| Formula | Symmetry | Case | experiment | Functional | Remark | Result |
|---|---|---|---|---|---|---|
| InMo3C2 | P63/mmc | - | - | DFT-PBEsol | - | volume per atom 13.0 Å³ per atom |
| CuMgSb2 | P4/nmm | - | - | OFR2 | - | computed band gap 0.00 eV |
| MoZrCN | R3m | - | - | DFT-PBEsol | - | computed band gap 0.00 eV |
| NaCl-type ScSb | - | - | bulk modulus = 58 GPa | DFT-PBEsol | - | bulk modulus B 72 GPa |
| C28H16N2 | C2/c | - | - | HSE06+D3 | - | computed band gap 2.19 eV |
| ilmenite CdSnO3 | R-3 | +2% uniaxial strain along [11-20] | unstrained CdSnO3 (ilmenite, R-3): band gap = 3.07 eV | DD-RSH-CAM | - | computed minimum direct energy gap 3.988 eV |
| TiV2Si2C5 | P3m1 | +0.5% biaxial strain in the (0001) plane | - | PBEsol+DMFT | - | long-time d-shell moment in the paramagnet (maximum over sites) 0.264 μB; maximum instantaneous local moment of a d shell 1.696 μB; m*/m_band 1.194 |
| NiMo8 | I4/mmm | - | - | DFT (r2SCAN) | - | c33 410.1 GPa; c44 79.95 GPa; Poisson's ratio (Hill) 0.350; aggregate compressional wave velocity VP 6.109 km/s; isotropic aggregate VS 2.933 km/s; θD from the mean sound velocity 396.7 K |
| SnCo4Nb8Sb3 | Cm | -2.4% biaxial strain in the (100) plane | - | DFT (r2SCAN) | - | longest Sb–X distance (X = first-shell neighbor) 2.953 Å; (100) out-of-plane strain 3.420 % |
| inverse Heusler AlCoMn2 | - | - | - | PBEsol+DMFT | - | long-time d-shell moment in the paramagnet (maximum over sites) 2.379 μB; maximum instantaneous local moment of a d shell 2.846 μB |
| BaCaCdSb2 | Cmc21 | +1% uniaxial strain along [100] | - | PET-OMAD-S (machine-learned potential) | - | volume per atom 32.1 Å³ per atom |
| In5PdY3 | P-62m | - | - | DFT-PBEsol | without LO-TO splitting | ω_max(Γ) 171 cm-1 |
| Pt2HfSe3Te3 | Cm | on the lattice of VPt2Se3Te3 | - | rev-vdW-DF2 | - | N(E) within ~0.2 eV of EF 0.285 states/eV per atom |
| Sn4AuAgLa2 | Amm2 | - | - | hybrid DFT (HSE06) | - | volume per atom 25.8 Å³ per atom |
| HgMg4Se5 | I4/mmm | - | - | DFT-PBEsol | - | N(E) within ~0.2 eV of EF 0.088 states/eV per atom |
| W2MoTa | Fm-3m | - | - | DFT-PBEsol | - | bulk modulus B 286 GPa |
| NiCu3Ru2W2 | Pmmm | - | - | MACE-MPA-0 (machine-learned potential) | - | energy difference ΔE with respect to the Fmmm ordered configuration -2.580 meV atom⁻¹ |
| Mg6SeS2Te3 | P31m | +0.5% biaxial strain in the (0001) plane | - | hybrid DFT (HSE06) | - | effective mass of electrons 0.24 m_0 |
| Ruddlesden-Popper Sr2SnO4 | I4/mmm | -3% uniaxial strain along [110] | unstrained Sr2SnO4 (Cmce): optical gap = 4.6 eV (roughly, at an unstated temperature, by optical absorption) | DFT (LDA) | - | computed minimum direct energy gap 3.090 eV |
| CuSiNS | R3m | - | - | DFT-PBEsol | - | volume per atom 18.8 Å³ per atom |
| CuRhF6 | P-3 | - | - | DFT-PBEsol | doubtful | largest on-site spin moment 0.772 μB; energy difference ΔE with respect to the R-3 ordered configuration 54.17 meV atom⁻¹ |
| Au5Mn | Pmmn | no spin | - | r2SCAN-L | - | R(589 nm) 69.53 %; refractive index at 589 nm 2.868; k (589 nm) 4.764; refractive index at 193 nm 1.365; k (193 nm) 1.601 |
| Cr4W4Ta | I4/mmm | - | - | DFT-PBEsol | without LO-TO splitting | ω_max(Γ) 328 cm-1 |
| GaRh2W | I4/mmm | - | - | DFT (r2SCAN) | - | formation enthalpy -0.28 eV/atom |